First-principles data

AgCo2Al3 (space group P4/mmm) | DFT (r2SCAN) | incompressibility 151 GPa
CsBiSeTe (space group R3m) | PET-MAD-S 1.6 (machine-learned potential) | incompressibility 28 GPa
InGa4Sb2P3 (space group Cm) | DFT (PBEsol) | incompressibility 65 GPa
δ-tungsten mononitride | DFT (PBEsol) | incompressibility 407 GPa; vs observed: bulk modulus 383 GPa